Calculated properties

CN (space group Pnnm), -0.5% biaxial strain in the (010) plane by PBEsol+D3(BJ) → computed smallest direct gap 4.729 eV
Hg3ZnS3Te (space group R3m) by r²SCAN+rVV10 → computed smallest direct gap 0.211 eV
MgCd2Se2Te (space group Imm2) by N12 → computed smallest direct gap 1.040 eV
BaSrScNbO6 (space group Cm), +1% biaxial strain in the (001) plane, other dimensions held by HSE06 → computed smallest direct gap 4.312 eV
BaCO3 (space group R3m) by HSEsol → computed smallest direct gap 6.515 eV
LaBN2 (space group R-3m), -0.75% biaxial strain in the (10-10) plane by r2SCAN → computed smallest direct gap 3.582 eV
wolframite-type ScNbO4 by vdW-DF2 → computed smallest direct gap 3.338 eV [lab value: optical gap = 4.8 eV (from a fit with excitons, not a Tauc plot, at room temperature, by diffuse reflectance, on a powder)]
MgZrTeO6 (space group P312), +3% biaxial strain in the (11-20) plane, other dimensions held by PBEsol → computed smallest direct gap 2.268 eV
SnS2 (space group R-3m) by rVV10 → computed smallest direct gap 1.179 eV [lab value: SnS2 (CdI2 type (C6), P-3m1): smallest direct gap = 2.88 eV (direct transition, optical absorption)]
Bi2Ti4O11 (space group C2/m), +1% biaxial strain in the (001) plane by r2SCAN → computed smallest direct gap 2.877 eV
In2Hf2O7 (space group C2/m) by mBJ → computed smallest direct gap 4.846 eV
K5AuBi2 (space group R-3m) by HSE06 → computed smallest direct gap 0.935 eV